First-principles data

When Li₂HgS₂ (I4/mmm, No. 139) is calculated with DFT-PBEsol, the density is 3.52 g/cm³.
When Ag₄Hf₃O₈ (R-3m, No. 166) is calculated with DFT-PBE, the volume is 15.5 Å³/atom.
When S₃O₄Cl₆ (C2, No. 5) is calculated with r2SCAN+D4, the energy of formation is -0.57 eV/atom.
When CIF₃ (Cmce, No. 64) is calculated with r2SCAN+rVV10, the calculated least direct gap is 3.85 eV.
We ran DFT-PBE on Mn₃Fe₃Si₂ (I2₁3, No. 199) and found that its volume is 11.5 Å³/atom.
When ZnPd₂O₄ (I4₁/amd, No. 141) is calculated with DFT-r2SCAN, the energy of formation is -0.73 eV/atom.
We ran DFT-PBE on ZrVN (P4/nmm, No. 129) and found that its net moment is 0.00 μB/atom.
When Rb2Yb2Pt7 (R-3m) is calculated with DFT-r2SCAN, the energy of formation is -0.70 eV/atom.
When CdVO₃ (R-3c, No. 167) is calculated with DFT-r2SCAN, the net moment is 0.20 μB/atom. In experiments on CdVO3 (Pnma), the net moment is 0.2 μB/atom (roughly, at 2 K, by SQUID magnetometry, on a polycrystal).
We ran DFT-r2SCAN on Ti₅SiAs₂ (I4/mcm, No. 140) and found that its density is 5.64 g/cm³, its energy above competing phases is -4 meV/atom, its cohesive energy is 5.17 eV/atom and its states at Fermi level is 0.81 per eV per atom.
We ran rev-vdW-DF2 on Ca(OH)Br (P3m1, No. 156) and found that its volume is 17.3 Å³/atom.
We ran a Pourbaix diagram (r2SCAN, with tabulated energies of ions and oxides) on Bi2B4O6Se3 (P-3) and found that its largest share of its atoms other than O and H that dissolve or leave as gas at pH 1 from −0.7 to 0.7 V is 100 %, its volume of the solids with oxygen that it turns into where it is least stable at pH 1 from −0.7 to 0.7 V, over its own is 0.0 and its largest driving force to decompose in water at pH 1 from −0.7 to 0.7 V is 0.89 eV per atom.
When Cr₃F₇ (Cmmm, No. 65) is calculated with r2SCAN+U, the net moment is 0.00 μB/atom.
When La₃TiVN₆ (I4mm, No. 107) (spin-paired calculation) is calculated with DFT-PBE, the volume is 14.3 Å³/atom.
We ran DFT-r2SCAN on Ba₂Mg₁₄Zn₃ (R-3m, No. 166) and found that its energy of formation is -0.11 eV/atom.
When Hf2ON2 (Pbcn) is calculated with r2SCAN+rVV10, the net moment is 0.00 μB/atom.
When LiLaReO5 (C2/c) is calculated with DFT-r2SCAN, the energy of formation is -2.52 eV/atom.
We ran DFT-PBE on fluorite-type CuAl₂ and found that its bulk modulus is 97 GPa. Experimentally, CuAl2 (I4/mcm) has a bulk modulus of 117 GPa (powder, equation of state fit).
We ran DFT-r2SCAN on LiSrCu₂F₇ (P1, No. 1) and found that its density is 4.24 g/cm³ and its cohesive energy is 4.26 eV/atom.
When Mg3As2Cl12 (P3) is calculated with r2SCAN+rVV10, the net moment is 0.00 μB/atom.
We ran DFT-r2SCAN on NaAu₃ (R-3m, No. 166) and found that its energy of formation is -0.29 eV/atom.
When MnI₂ (Pnnm, No. 58) is calculated with r2SCAN+U+rVV10, the largest atomic moment is 4.60 μB, the magnetisation is 0.00 T and the lead of parallel spins over the best other order is -24 meV per magnetic atom. In experiments on MnI2 (hexagonal, P-3m1), the ordered moment is 4.6 μB (for Mn, neutron diffraction).
We ran DFT-PBE on Ti₉N (C2/m, No. 12) and found that its net moment is 0.00 μB/atom.
When MoBe12 (I4/mmm) is calculated with DFT-r2SCAN, the volume is 8.4 Å³/atom.